Mg2ScPd3 [P4/mmm], -1.5% uniaxial strain along [110]
functional: DFT (PBEsol)
volume: 16 Å³ per atom

MnMoF6 [R-3]
functional: MVS
largest spin moment on one atom: 4.545 μB

HfScCu [I4mm]
functional: DFT (PBEsol)
bulk modulus: 96 GPa

La2PtAu [Amm2]
functional: DFT (r2SCAN)
electron-phonon coupling constant λ: 0.550
electrons' mean free path at 300 K: 4.720 nm

CdZn5S4Se2 [P3m1], on the lattice of MgZn5S4Se2
functional: DD-PBE0
calculated smallest direct gap: 2.052 eV

Ta2CuAgAl2 [C2/m]
functional: r2SCAN+D3(BJ)
density of states within about 0.4 eV of the Fermi level: 0.509 states/eV per atom
energy of mixing from TaCuAl and TaAgAl in the Imma structure: 10.28 meV/atom

Ti4LiCu [Cmmm]
functional: DFT (PBEsol)
bulk modulus: 99 GPa

CsCl-type LiPd [Pm-3m], +3% (111) biaxial strain, out-of-plane dimension fixed
functional: TPSS
calculated band gap: 0.0 eV

B7NP6 [R3]
functional: TASK
electron effective mass: 0.31 electron masses

In4P3Bi [P-43m]
functional: revPBE0
calculated band gap: 0.8 eV

niobium disulfide (NbS2) [R-3m], -1.5% equibiaxial strain in (0001)
functional: HSE06+D3(BJ)
volume: 18 Å³ per atom

Mn2CoAl [F-43m], +1% uniaxial deformation along [001]
functional: DFT (PBEsol)
remark: doubtful
volume: 11 Å³ per atom

magnesium hexafluorostannate (MgSnF6) [P312]
functional: GW (G₀W₀@PBEsol)
calculated smallest direct gap: 9.376 eV

TiWGe [I4mm]
functional: DFT (PBEsol)
elastic constant C13: 123.1 GPa
elastic constant C33: 375.8 GPa
elastic constant C44: 99.63 GPa
Drude plasma energy (mean over directions): 3.319 eV
Drude plasma energy (in the basal plane): 3.019 eV
Drude plasma energy (along c): 3.850 eV

AgCuTlInS4 [I-4]
functional: DFT (PBEsol)
shear modulus (Hill average): 19.53 GPa
Young's modulus (Hill average): 53.31 GPa
elastic constant C11: 81.57 GPa
elastic constant C12: 59.17 GPa
elastic constant C13: 57.90 GPa
elastic constant C33: 78.35 GPa

WIr2Cu [I4/mmm]
functional: DFT (PBEsol)
elastic Debye temperature: 371.0 K

CsLiCu2Br4 [I222], +1% uniaxial strain along [100]
functional: DFT (PBEsol)
lowest optical phonon at the zone centre (negative if imaginary): 15.84 cm⁻¹
mean electronic relative permittivity: 3.343
long-wavelength refractive index (mean over directions): 1.829

Nb2WC2 [R3m]
functional: DFT (PBEsol)
volume: 12 Å³ per atom

As2GeO5 [Cmc21]
functional: DFT (PBEsol)
remark: without LO-TO splitting
highest zone-center phonon: 875 cm⁻¹

CaCd2ZnSe4 [R3m]
functional: MS0
volume: 29 Å³ per atom

SrAlGaPo4 [I222]
functional: rev-vdW-DF2
formation energy: -0.6 eV per atom

HfNb2Pt [P42/mmc], at the lattice parameters of TiNb2Pt
functional: vdW-DF
density of states within about 0.2 eV of the Fermi level: 0.689 states/eV per atom

SrZrAs2O8 [C2/m]
functional: DFT (PBEsol)
shear modulus (Hill average): 34.16 GPa
Young's modulus (Hill average): 84.26 GPa
Poisson's ratio (Hill average): 0.233
longitudinal speed of sound in a polycrystal: 4.823 km/s
transverse speed of sound in a polycrystal: 2.844 km/s

MgCdHg4Te6 [P3m1], +0.5% equibiaxial strain in (0001)
functional: hybrid DFT (HSE06)
calculated smallest direct gap: 0.401 eV
energy relative to the unstrained cell: 0.376 meV/atom
mean in-plane stress, positive in tension: 0.377 GPa

Ge5SSeTe3 [Cm], +1% biaxial strain in the (001) plane
functional: hybrid DFT (HSE06)
calculated smallest direct gap: 1.018 eV
energy relative to the unstrained cell: 0.882 meV/atom
mean in-plane stress, positive in tension: 0.553 GPa

magnesium oxide (MgO), -1% uniaxial deformation along [001]
functional: PET-OMAD-S (machine-learned potential)
volume: 9 Å³ per atom
experimental value: unstrained MgO (Fm-3m): volume = 9.34 Å³/atom (296 K, diffraction)

Ir2NiAu2 [R-3m]
functional: PET-OMat-S (machine-learned potential)
shear modulus (Hill average): 68.09 GPa
Young's modulus (Hill average): 184.1 GPa
elastic constant C11: 322.4 GPa
elastic constant C12: 162.8 GPa
elastic constant C13: 152.6 GPa
elastic constant C33: 290.3 GPa

Al4SeS5 [Cm]
functional: r2SCAN+D3(BJ)
remark: doubtful
electron effective mass: 0.41 electron masses

dinickel phosphide (Ni2P) [Fm-3m]
functional: hybrid DFT (HSE06)
formation energy: -0.5 eV per atom
experimental value: Ni2P (P-62m): formation enthalpy = -44 kcal/mol (298 K)

Rb2Ca2SbBi [P4mm]
functional: rev-vdW-DF2
formation energy: -0.8 eV per atom

Ba2AgCu [P4/mmm]
functional: DFT (LDA)
density of states within about 0.2 eV of the Fermi level: 0.925 states/eV per atom

Li2Mg2TlGaO6 [C2], +1.5% (001) biaxial strain, out-of-plane dimension fixed
functional: DFT (PBEsol)
lowest optical phonon at the zone centre (negative if imaginary): 119.4 cm⁻¹
mean electronic relative permittivity: 4.535
long-wavelength refractive index (mean over directions): 2.130